First-principles data

Within DFT-PBE, NaLiI<sub>6</sub>O<sub>16</sub> in P-4, #81 (at 10 GPa) is found to have a volume of 12.7 Å³ per atom. L12 lanthanum tristannide was studied in rev-vdW-DF2, where its volume equals 28.9 Å³ per atom. Measurements on it find a volume of 27.34 Å³/atom (diffraction). Li4Cd2PbSn in R-3m was studied in SevenNet-l3i5 (machine-learned potential), where its volume equals 19.6 Å³ per atom. Within GFN1-xTB (tight binding), Ga3AlN4 in P-43m (+2% biaxial strain in the (001) plane) is found to have a volume of 13.0 Å³ per atom. PbCdSSe in P-6m2, #187 (at 3 GPa) was studied in PET-OMAD-S+D3(BJ) (machine-learned potential), where its volume equals 27.4 Å³ per atom. Li<sub>6</sub>CS in P-6m2, #187 (+3% biaxial strain in the (0001) plane) was studied in DFT-PBEsol (remark: doubtful), where its volume equals 12.9 Å³ per atom. Within DFT (r2SCAN), Cd<sub>2</sub>TiSnO<sub>6</sub> (cadmium titanium tin oxide) in R3, #146 (-1.6% biaxial strain in the (0001) plane) is found to have a volume of 12.3 Å³ per atom. BaPbPdO<sub>3</sub> (barium lead palladium oxide) in Imm2, #44 (at 2.5 GPa) was studied in DFT-PBEsol, where its volume equals 16.0 Å³ per atom.